Simulation summary

When IrW3O8 (space group Immm) is calculated with PBEsol, the computed band gap is 0.0 eV.
When potassium gold iodide (K5AuI4) (space group I4/mmm) is calculated with HSE06, the computed widest gap near the Fermi level is 3.512 eV and the computed gap between filled and empty levels is 3.512 eV.
We ran r²SCAN+rVV10 on a neutral Cd vacancy (next to 2 S and 2 Se) in Zn3Cd3S4Se2 (space group P1) (cell size N_atoms = 36) (remark: doubtful: the moment doesn't fit the electron count, so bands are partly filled on this k-mesh) and found that its net spin moment of the cell is 1.869 μB and its largest spin moment on one atom is 0.365 μB.
We ran LDA on orthorhombic perovskite TiMgO3 (space group Pnma) (remark: doubtful: it includes the strain energy of another functional's geometry) and found that its formation energy is -3.3 eV/atom. When TiMgO3 (R-3) is measured, the formation enthalpy is -1570 kJ/mol (298 K, Kubaschewski's thermochemical tables).
When AuCu2Ag4In2 (space group Cm) is calculated with PBEsol, the density of states within about 0.4 eV of the Fermi level is 0.286 states/eV per atom, the highest zone-centre vibration of the computed cell is 168.7 cm⁻¹ and the energy of mixing from AuAg6In2 and AuCu6In2 in the C2/m structure is 35.57 meV/atom.
When ZrTiV2N4 (space group R-3m) is calculated with OFR2 (remark: doubtful: it includes the strain energy of another functional's geometry), the formation energy is -1.5 eV/atom.
We ran r²SCAN on an As-on-Bi substitution in YbAgBi intermetallic (space group P63mc) (1-in-12 replacement) (remark: doubtful: the average over energy may be far from the value at the Fermi level itself, and can even change the other way) and found that its density of states within about 0.4 eV of the Fermi level is 2.784 states/eV per atom.
When mercury gallium selenide (HgGa2Se2) (space group C2/m) is calculated with PBE0+SOC (remark: doubtful: it relaxed to a cell whose proportions differ from the given one's by over 8%), the volume is 29 Å³/atom.